How well do first-principles methods describe Ba3Sc(CO3)F7 (Cmcm)?

Volume
- lab: 15.43 Å³/atom (diffraction)
- calculated, r2SCAN+rVV10: 15.09 Å³/atom
- calculated, DFT (r2SCAN): 15.37 Å³/atom
- calculated, HSE06+D3: 15.07 Å³/atom
- calculated, hybrid DFT (HSE06): 15.57 Å³/atom